{"formula": "hcp Zn", "sg": "P63/mmc", "observed": "volume = 15.21 Å³/atom (diffraction)", "xc": "rev-vdW-DF2", "volume [Å³ per atom]": 15}
{"formula": "cubic elemental silver", "sg": "Fm-3m", "observed": "volume = 16.87 Å³/atom (diffraction)", "xc": "DFT-PBE", "volume [Å³ per atom]": 18}
{"formula": "monoclinic CsSbSe2", "sg": "P2_1/c", "observed": "volume = 35.65 Å³/atom (diffraction)", "xc": "DFT-PBEsol", "volume [Å³ per atom]": 35}
{"formula": "monoclinic NaAsS2", "sg": "P2_1/c", "observed": "volume = 23.00 Å³/atom (diffraction)", "xc": "DFT-PBEsol", "volume [Å³ per atom]": 23}
{"formula": "rhombohedral rubidium metaborate", "sg": "R-3c", "observed": "volume = 16.12 Å³/atom (293 K, diffraction)", "xc": "MS2", "volume [Å³ per atom]": 16}
{"formula": "yellow-phase cesium tin triiodide", "observed": "volume = 43.59 Å³/atom (300 K, diffraction)", "xc": "optB86b-vdW", "volume [Å³ per atom]": 43}
{"formula": "orthorhombic bismuth zinc oxyborate", "sg": "Pba2", "observed": "volume = 12.13 Å³/atom (293 K, diffraction)", "xc": "vdW-DF-cx", "volume [Å³ per atom]": 12}
{"formula": "BaLa2In2S7", "sg": "Pbam", "xc": "vdW-DF3-opt2", "volume [Å³ per atom]": 24}
{"formula": "monoclinic calcium tetraborate", "sg": "P2_1/c", "xc": "HSE06+D3", "volume [Å³ per atom]": 10}
{"formula": "MoI2", "sg": "Cmce", "observed": "volume = 34.64 Å³/atom (diffraction)", "xc": "SCAN", "volume [Å³ per atom]": 37}
{"formula": "monoclinic gallium(III) chloride", "sg": "C2/m", "observed": "volume = 29.31 Å³/atom (diffraction)", "xc": "DFT-PBEsol", "volume [Å³ per atom]": 32}
{"formula": "monoclinic tungsten violet oxide", "observed": "volume = 13.16 Å³/atom (diffraction)", "xc": "MS2", "volume [Å³ per atom]": 13}